CaTiN$_2$ [I-42d]
functional: DFT-LDA
mean atomic volume: 14 Å3/atom
observed: CaTiN2 (Pmmn): volume 13.41 Å³/atom (293 K, diffraction)

Cs2Li2BrCl3 [P-4m2]
functional: DFT (PBE)
mean atomic volume: 31 Å3/atom

thorium hexaboride [Pm-3m]
functional: r2SCAN meta-GGA
mean atomic volume: 10 Å3/atom
observed: volume 9.80 Å³/atom (diffraction)

Mg$_3$SbAs [Pmm2]
functional: PET-OMat-S (machine-learned potential)
mean atomic volume: 27 Å3/atom

Li$_5$Sn$_2$ [R-3m]
functional: PET-OMAD-S (machine-learned potential)
mean atomic volume: 17 Å3/atom
observed: volume 18.37 Å³/atom (diffraction)

Bi$_2$Sb$_4$Se$_2$Te$_7$ [C2/m]
functional: PET-OMat-S+D3(BJ) (machine-learned potential)
mean atomic volume: 31 Å3/atom

NbWB$_2$ [Amm2]
functional: MACE-MPA-0 (machine-learned potential)
mean atomic volume: 11 Å3/atom

Ni8Mg3MnSn4 [Pm-3m]
functional: SevenNet-0 (machine-learned potential)
mean atomic volume: 14 Å3/atom

K$_2$AgTaS$_4$ [Fddd]
functional: PET-OMat-S (machine-learned potential)
mean atomic volume: 29 Å3/atom
observed: volume 27.69 Å³/atom (diffraction)

W2SSe3 [Pmn21]
functional: PET-OMAD-S+D3(BJ) (machine-learned potential)
mean atomic volume: 18 Å3/atom

body-centered cubic magnesium
functional: DFT (PBEsol)
mean atomic volume: 22 Å3/atom
observed: Mg (P63/mmc): volume 23.79 Å³/atom (diffraction)

ordered W$_{0.5}$Mo$_{0.5}$ [Ama2]
functional: PET-OMat-S (machine-learned potential)
mean atomic volume: 16 Å3/atom

Sn$_2$GeSiO$_8$ [I-4]
functional: rigid-ion Morse (force field)
mean atomic volume: 10 Å3/atom

WSnS4 [P-6m2]
functional: PBE+D3(BJ)
mean atomic volume: 20 Å3/atom

ordered Ge$_{0.5}$Sn$_{0.5}$O$_2$ [Cmmm]
functional: DFT (PBE)
mean atomic volume: 11 Å3/atom

HfZr$_5$Si$_2$O$_{16}$ [I-4m2]
functional: r2SCAN meta-GGA
mean atomic volume: 11 Å3/atom

HfNbC$_2$ [Pmmn]
functional: DFT (PBE)
mean atomic volume: 12 Å3/atom

CdZn$_5$S$_2$O$_4$ [P3m1]
functional: DFT-LDA
mean atomic volume: 14 Å3/atom

indium monosulfide [P-6m2]
functional: DFT-LDA
mean atomic volume: 25 Å3/atom
observed: InS (Pnnm): volume 23.29 Å³/atom (diffraction)

Al$_5$GaSb$_6$ [Cm]
functional: r2SCAN meta-GGA
mean atomic volume: 29 Å3/atom

hexagonal tungsten carbide
functional: DFT (PBE)
mean atomic volume: 11 Å3/atom
observed: volume 10.38 Å³/atom (diffraction)

ordered W$_{0.5}$Mo$_{0.5}$N [Pmm2]
functional: DFT (PBEsol)
mean atomic volume: 10 Å3/atom

BiSb3Se2Te4 [Pm]
functional: PET-OMat-S+D3(BJ) (machine-learned potential)
mean atomic volume: 30 Å3/atom

orthorhombic cadmium stannate
functional: MACE-MPA-0 (machine-learned potential)
mean atomic volume: 13 Å3/atom
observed: volume 12.51 Å³/atom (diffraction)